Simulation summary

Nb₂B₃ (niobium boride) (space group Cmcm, no. 63) was studied in r2SCAN meta-GGA, where its average linear thermal expansion coefficient at 1000 K equals 7.6 ppm/K and its average linear thermal expansion coefficient at 1300 K equals 7.8 ppm/K.
Within r2SCAN meta-GGA, Hf₅Te₄ (hafnium telluride) (space group I4/m, no. 87) is found to have an average linear thermal expansion coefficient at 1000 K of 11.5 ppm/K and an average linear thermal expansion coefficient at 1300 K of 11.6 ppm/K.
Within r2SCAN+U, pyrophanite (manganese metatitanate) (space group R3̄, no. 148) is found to have an average linear thermal expansion coefficient at 1000 K of 10.3 ppm/K and an average linear thermal expansion coefficient at 1300 K of 10.4 ppm/K.
Within r2SCAN meta-GGA, the La-Zn-Sn compound LaZnSn (space group P6₃/mmc, no. 194) is found to have an average linear thermal expansion coefficient at 100 K of 9.9 ppm/K, an average linear thermal expansion coefficient at 200 K of 11.8 ppm/K, an average linear thermal expansion coefficient at 300 K of 12.2 ppm/K, an average linear thermal expansion coefficient at 400 K of 12.4 ppm/K, an average linear thermal expansion coefficient at 500 K of 12.5 ppm/K and an average linear thermal expansion coefficient at 700 K of 12.6 ppm/K.
Hf₅Si₃ (hafnium silicide) (space group P6₃/mcm, no. 193) was studied in r2SCAN meta-GGA, where its average linear thermal expansion coefficient at 1000 K equals 7.9 ppm/K and its average linear thermal expansion coefficient at 1300 K equals 8.0 ppm/K.
Cu3Au-type MnNi₃ was studied in r2SCAN meta-GGA, where its average linear thermal expansion coefficient at 1000 K equals 12.4 ppm/K and its average linear thermal expansion coefficient at 1300 K equals 12.5 ppm/K.
Within r2SCAN meta-GGA, AlB2-type YB2 (space group P6/mmm) is found to have an average linear thermal expansion coefficient at 1000 K of 9.1 ppm/K and an average linear thermal expansion coefficient at 1300 K of 9.2 ppm/K.
Within r2SCAN meta-GGA, Sr7Zr(BO3)6 (space group R-3) is found to have an average linear thermal expansion coefficient at 200 K of 6.2 ppm/K, an average linear thermal expansion coefficient at 300 K of 7.3 ppm/K, an average linear thermal expansion coefficient at 400 K of 8.0 ppm/K, an average linear thermal expansion coefficient at 500 K of 8.4 ppm/K, an average linear thermal expansion coefficient at 700 K of 8.8 ppm/K and an average linear thermal expansion coefficient at 1000 K of 9.2 ppm/K.
Ba2Zr7O16 (space group R-3) was studied in r2SCAN meta-GGA, where its average linear thermal expansion coefficient at 100 K equals 3.3 ppm/K, its average linear thermal expansion coefficient at 200 K equals 6.1 ppm/K, its average linear thermal expansion coefficient at 300 K equals 7.5 ppm/K, its average linear thermal expansion coefficient at 400 K equals 8.1 ppm/K, its average linear thermal expansion coefficient at 500 K equals 8.5 ppm/K and its average linear thermal expansion coefficient at 700 K equals 8.8 ppm/K.
orthorhombic magnesium silicon nitride was studied in r2SCAN meta-GGA, where its average linear thermal expansion coefficient at 100 K equals 0.5 ppm/K, its average linear thermal expansion coefficient at 200 K equals 2.4 ppm/K, its average linear thermal expansion coefficient at 300 K equals 4.0 ppm/K, its average linear thermal expansion coefficient at 400 K equals 4.9 ppm/K, its average linear thermal expansion coefficient at 500 K equals 5.5 ppm/K and its average linear thermal expansion coefficient at 700 K equals 6.2 ppm/K. When MgSiN2 (Pna21) is measured, the linear thermal expansion coefficient is 3.82 10⁻⁶/K (polycrystal, 300 K).
L12 Fe₃Ge was studied in r2SCAN meta-GGA, where its average linear thermal expansion coefficient at 100 K equals 6.8 ppm/K, its average linear thermal expansion coefficient at 200 K equals 10.6 ppm/K, its average linear thermal expansion coefficient at 300 K equals 11.7 ppm/K, its average linear thermal expansion coefficient at 400 K equals 12.1 ppm/K, its average linear thermal expansion coefficient at 500 K equals 12.3 ppm/K and its average linear thermal expansion coefficient at 700 K equals 12.4 ppm/K.
Within r2SCAN meta-GGA, Sr₃Ga₃SbSi₂O₁₄ (space group P321, no. 150) is found to have an average linear thermal expansion coefficient at 1000 K of 8.0 ppm/K and an average linear thermal expansion coefficient at 1300 K of 8.1 ppm/K.
Bi₂Si₃O₉ (space group P6₃/m, no. 176) was studied in r2SCAN meta-GGA, where its average linear thermal expansion coefficient at 1300 K equals 7.5 ppm/K.
chalcopyrite cadmium tin diarsenide was studied in r2SCAN+rVV10, where its average linear thermal expansion coefficient at 1000 K equals 5.7 ppm/K and its average linear thermal expansion coefficient at 1300 K equals 5.8 ppm/K.
Within r2SCAN meta-GGA, zinc-blende boron monophosphide (space group F4̄3m, no. 216) is found to have an average linear thermal expansion coefficient at 100 K of 0.3 ppm/K, an average linear thermal expansion coefficient at 200 K of 1.7 ppm/K, an average linear thermal expansion coefficient at 300 K of 3.1 ppm/K, an average linear thermal expansion coefficient at 400 K of 4.2 ppm/K, an average linear thermal expansion coefficient at 500 K of 4.8 ppm/K and an average linear thermal expansion coefficient at 700 K of 5.5 ppm/K. Experimentally, it has a linear thermal expansion coefficient of 3.65 10⁻⁶/K (zincblende).
Within r2SCAN+U, Mn3WO6 (space group R-3) is found to have an average linear thermal expansion coefficient at 100 K of 6.5 ppm/K, an average linear thermal expansion coefficient at 200 K of 10.1 ppm/K, an average linear thermal expansion coefficient at 300 K of 11.5 ppm/K, an average linear thermal expansion coefficient at 400 K of 12.2 ppm/K, an average linear thermal expansion coefficient at 500 K of 12.6 ppm/K and an average linear thermal expansion coefficient at 700 K of 13.0 ppm/K.